According to r2SCAN+rVV10, 8H-ZnS (space group P6_3mc, No. 186) has a conduction-band density of states effective mass of 0.20 m₀, a hole density-of-states effective mass of 1.84 m₀, a minimum CB to CB+1 separation ΔE_min around the CBM of 0.44 eV, a minimum directional electron effective mass of 0.20 m₀, a heaviest principal electron mass of 0.21 m₀ and an absolute CBM offset between spin channels of 0.00 eV. Measurements on ZnS (phase not stated) find an electron mass of 0.28 m_e (at Γ).
At the r2SCAN+rVV10, without spin-orbit coupling, at 300 K level, Li4Sr3Si2N6 (space group C2/m) shows a conduction-band density of states effective mass of 1.35 m₀ and a hole density-of-states effective mass of 2.26 m₀.
At the r2SCAN+rVV10 level, rhombohedral Lu3AlO6 (space group R-3, No. 148) shows a conduction-band density of states effective mass of 0.40 m₀, a hole density-of-states effective mass of 6.96 m₀, a minimum CB to CB+1 separation ΔE_min around the CBM of 0.52 eV, a minimum directional electron effective mass of 0.41 m₀, a heaviest principal electron mass of 0.41 m₀ and an absolute CBM offset between spin channels of 0.00 eV.
At the DFT (r2SCAN) level, Tl3NbSe4 (space group I-43m) shows a conduction-band density of states effective mass of 5.44 m₀, a hole density-of-states effective mass of 3.07 m₀, a minimum CB to CB+1 separation ΔE_min around the CBM of 0.09 eV, a minimum directional electron effective mass of 1.75 m₀, a heaviest principal electron mass of 1.75 m₀ and an absolute CBM offset between spin channels of 0.00 eV.
According to r2SCAN+rVV10, monoclinic ZnTiNb2O8 (space group P2, No. 3) has a conduction-band density of states effective mass of 12.19 m₀, a hole density-of-states effective mass of 4.84 m₀, a minimum CB to CB+1 separation ΔE_min around the CBM of 0.01 eV, a minimum directional electron effective mass of 1.48 m₀, a heaviest principal electron mass of 24.53 m₀ and an interband spacing to the next-higher band at the electron band edge of 0.38 eV.
According to r2SCAN+U, without spin-orbit coupling, at 300 K, tetragonal Bi2NiO6 (space group P4_2/mnm, No. 136) has a conduction-band density of states effective mass of 0.58 m₀ and a hole density-of-states effective mass of 13.94 m₀.
According to r2SCAN+rVV10, rhombohedral KInCr2O8 (space group R-3, No. 148) has a conduction-band density of states effective mass of 8.30 m₀, a hole density-of-states effective mass of 19.45 m₀, a minimum CB to CB+1 separation ΔE_min around the CBM of 0.18 eV, a minimum directional electron effective mass of 2.10 m₀, a heaviest principal electron mass of 40.98 m₀ and an absolute CBM offset between spin channels of 0.00 eV.
At the r2SCAN+rVV10 level, hexagonal CsHg(NO3)Br2 (space group P6_3/mmc, No. 194) shows a conduction-band density of states effective mass of 1.14 m₀, a hole density-of-states effective mass of 30.04 m₀, a minimum CB to CB+1 separation ΔE_min around the CBM of 0.17 eV, a minimum directional electron effective mass of 0.76 m₀, a heaviest principal electron mass of 1.56 m₀ and an absolute CBM offset between spin channels of 0.00 eV.
At the DFT (r2SCAN) level, cubic MgTe (space group F-43m, No. 216) shows a conduction-band density of states effective mass of 0.20 m₀, a hole density-of-states effective mass of 3.51 m₀, a minimum CB to CB+1 separation ΔE_min around the CBM of 2.75 eV, a minimum directional electron effective mass of 0.21 m₀, a heaviest principal electron mass of 0.21 m₀ and an absolute CBM offset between spin channels of 0.00 eV.
At the r2SCAN+rVV10 level, monoclinic K2Ga4O7 (space group P2_1/c, No. 14) shows a conduction-band density of states effective mass of 0.35 m₀, a hole density-of-states effective mass of 11.50 m₀, a minimum CB to CB+1 separation ΔE_min around the CBM of 1.07 eV, a minimum directional electron effective mass of 0.33 m₀, a heaviest principal electron mass of 0.40 m₀ and an absolute CBM offset between spin channels of 0.00 eV.
According to r2SCAN+rVV10, cubic Na2MoO4 (space group Fd-3m, No. 227) has a conduction-band density of states effective mass of 17.44 m₀, a hole density-of-states effective mass of 21.51 m₀, a minimum CB to CB+1 separation ΔE_min around the CBM of 0.00 eV, a minimum directional electron effective mass of 7.59 m₀, a heaviest principal electron mass of 7.59 m₀ and an absolute CBM offset between spin channels of 0.00 eV.
At the r2SCAN+rVV10 level, monoclinic CaLaMgTaO6 (space group P2_1, No. 4) shows a conduction-band density of states effective mass of 2.85 m₀, a hole density-of-states effective mass of 10.44 m₀, a minimum CB to CB+1 separation ΔE_min around the CBM of 0.08 eV, a minimum directional electron effective mass of 1.86 m₀, a heaviest principal electron mass of 7.27 m₀ and an absolute CBM offset between spin channels of 0.00 eV.
According to a calculation of effective masses (r2SCAN on HSE06's structure, without spin-orbit coupling), orthorhombic MgZn2S3 (space group Cmc2_1, No. 36) has a conduction-band density of states effective mass of 0.23 m₀, a hole density-of-states effective mass of 2.35 m₀, a direction-averaged hole mass of 1.45 m₀, a minimum CB to CB+1 separation ΔE_min around the CBM of 0.86 eV, a minimum directional electron effective mass of 0.22 m₀ and a heaviest principal electron mass of 0.25 m₀.
At the DFT (r2SCAN) level, ZnAl2O4 spinel (space group Fd-3m, No. 227) shows a conduction-band density of states effective mass of 0.37 m₀, a hole density-of-states effective mass of 7.86 m₀, a minimum CB to CB+1 separation ΔE_min around the CBM of 3.29 eV, a minimum directional electron effective mass of 0.38 m₀, a heaviest principal electron mass of 0.38 m₀ and an absolute CBM offset between spin channels of 0.00 eV.
According to DFT (r2SCAN), orthorhombic ZnAlAsS (space group Pmm2, No. 25) has a conduction-band density of states effective mass of 0.29 m₀, a hole density-of-states effective mass of 0.86 m₀, a minimum CB to CB+1 separation ΔE_min around the CBM of 1.11 eV, a minimum directional electron effective mass of 0.24 m₀, a heaviest principal electron mass of 0.39 m₀ and an absolute CBM offset between spin channels of 0.00 eV.
At the r2SCAN+rVV10, without spin-orbit coupling, at 300 K level, AgMg2InTe4 (space group I-42m) shows a conduction-band density of states effective mass of 0.17 m₀ and a hole density-of-states effective mass of 2.56 m₀.
According to DFT (r2SCAN), tetragonal MgIn2GeN4 (space group I-42m, No. 121) has a conduction-band density of states effective mass of 0.14 m₀, a hole density-of-states effective mass of 2.13 m₀, a minimum CB to CB+1 separation ΔE_min around the CBM of 2.73 eV, a minimum directional electron effective mass of 0.14 m₀, a heaviest principal electron mass of 0.17 m₀ and an absolute CBM offset between spin channels of 0.00 eV.
According to DFT (r2SCAN), orthorhombic Cu3PS4 (space group Pmn2_1, No. 31) has a conduction-band density of states effective mass of 1.92 m₀, a hole density-of-states effective mass of 1.38 m₀, a minimum CB to CB+1 separation ΔE_min around the CBM of 0.00 eV, a minimum directional electron effective mass of 0.44 m₀, a heaviest principal electron mass of 3.83 m₀ and an absolute CBM offset between spin channels of 0.00 eV.
According to r2SCAN, without spin-orbit coupling, at 300 K, ZnInGaO4 (space group R3m) has a conduction-band density of states effective mass of 0.23 m₀ and a hole density-of-states effective mass of 5.87 m₀.
According to DFT (r2SCAN), monoclinic Ca4ZnO5 (space group C2/m, No. 12) has a conduction-band density of states effective mass of 0.45 m₀, a hole density-of-states effective mass of 6.38 m₀, a minimum CB to CB+1 separation ΔE_min around the CBM of 1.47 eV, a minimum directional electron effective mass of 0.43 m₀, a heaviest principal electron mass of 0.52 m₀ and an absolute CBM offset between spin channels of 0.00 eV.
According to r2SCAN+rVV10, cubic BaSnO3 (space group Pm-3m) has a conduction-band density of states effective mass of 0.20 m₀, a hole density-of-states effective mass of 6.35 m₀, a minimum CB to CB+1 separation ΔE_min around the CBM of 3.76 eV, a minimum directional electron effective mass of 0.21 m₀, a heaviest principal electron mass of 0.21 m₀ and an absolute CBM offset between spin channels of 0.00 eV. Measurements on BaSnO3 (cubic perovskite, Pm-3m) find an electron mass of 0.36 m_e (film, 7.6e+20 carriers per cm³, degenerate n-type, raised by nonparabolicity).
According to a calculation of effective masses (r2SCAN on HSE06's structure, without spin-orbit coupling), GeSiS4 (space group I-4) has a conduction-band density of states effective mass of 1.25 m₀, a hole density-of-states effective mass of 3.78 m₀, a direction-averaged hole mass of 1.61 m₀, a minimum CB to CB+1 separation ΔE_min around the CBM of 1.05 eV, a minimum directional electron effective mass of 0.64 m₀ and a heaviest principal electron mass of 1.82 m₀.
According to r2SCAN, without spin-orbit coupling, at 300 K, tetragonal Cu2InBS4 (space group I-4, No. 82) has a conduction-band density of states effective mass of 0.24 m₀ and a hole density-of-states effective mass of 8.04 m₀.
At the r2SCAN, without spin-orbit coupling, at 300 K level, triclinic ordered Ag2GeTe0.25SeS1.75 (space group P1, No. 1) shows a conduction-band density of states effective mass of 0.16 m₀ and a hole density-of-states effective mass of 2.41 m₀.
According to r2SCAN+rVV10, monoclinic NaNbO2F2 (space group P2_1/c, No. 14) has a conduction-band density of states effective mass of 7.50 m₀, a hole density-of-states effective mass of 13.42 m₀, a minimum CB to CB+1 separation ΔE_min around the CBM of 0.00 eV, a minimum directional electron effective mass of 1.10 m₀, an absolute CBM offset between spin channels of 0.00 eV and an interband spacing to the next-higher band at the electron band edge of 0.05 eV.
At the a calculation of effective masses (r2SCAN on HSE06's structure, without spin-orbit coupling) level, ZnAl2GeN4 (space group I-42m) shows a conduction-band density of states effective mass of 0.28 m₀, a hole density-of-states effective mass of 3.45 m₀, a direction-averaged hole mass of 1.22 m₀, a minimum CB to CB+1 separation ΔE_min around the CBM of 0.71 eV, a minimum directional electron effective mass of 0.26 m₀ and a heaviest principal electron mass of 0.34 m₀.
At the r2SCAN+rVV10 level, spinel CdIn2S4 shows a conduction-band density of states effective mass of 0.15 m₀, a hole density-of-states effective mass of 8.65 m₀, a minimum CB to CB+1 separation ΔE_min around the CBM of 0.43 eV, a minimum directional electron effective mass of 0.15 m₀, a heaviest principal electron mass of 0.15 m₀ and an absolute CBM offset between spin channels of 0.00 eV. In the lab, CdIn2S4 (Fd-3m) shows an electron mass of 0.19 m_e (single crystal, density-of-states mass from Seebeck and Hall measurements).
According to DFT (r2SCAN), BaCu2SnS4 (space group P3121) has a conduction-band density of states effective mass of 0.17 m₀, a hole density-of-states effective mass of 1.42 m₀, a minimum CB to CB+1 separation ΔE_min around the CBM of 0.74 eV, a minimum directional electron effective mass of 0.18 m₀, a heaviest principal electron mass of 0.20 m₀ and an absolute CBM offset between spin channels of 0.00 eV.
According to DFT (r2SCAN), monoclinic Mg5CdS6 (space group C2/m, No. 12) has a conduction-band density of states effective mass of 0.71 m₀, a hole density-of-states effective mass of 0.89 m₀, a minimum CB to CB+1 separation ΔE_min around the CBM of 1.89 eV, a minimum directional electron effective mass of 0.36 m₀, a heaviest principal electron mass of 0.42 m₀ and an absolute CBM offset between spin channels of 0.00 eV.
According to r2SCAN, without spin-orbit coupling, at 300 K, HfGeO4 (space group I41/a) has a conduction-band density of states effective mass of 2.55 m₀ and a hole density-of-states effective mass of 9.83 m₀.
At the r2SCAN+rVV10 level, hexagonal InAlO3 (space group P6_3/mmc, No. 194) shows a conduction-band density of states effective mass of 0.29 m₀, a hole density-of-states effective mass of 6.22 m₀, a minimum CB to CB+1 separation ΔE_min around the CBM of 1.47 eV, a minimum directional electron effective mass of 0.29 m₀, a heaviest principal electron mass of 0.31 m₀ and an absolute CBM offset between spin channels of 0.00 eV.
According to DFT (r2SCAN), trigonal Mg2ZnO3 (space group P-3m1, No. 164) has a conduction-band density of states effective mass of 0.34 m₀, a hole density-of-states effective mass of 4.49 m₀, a minimum CB to CB+1 separation ΔE_min around the CBM of 3.25 eV, a minimum directional electron effective mass of 0.34 m₀, a heaviest principal electron mass of 0.35 m₀ and an absolute CBM offset between spin channels of 0.00 eV.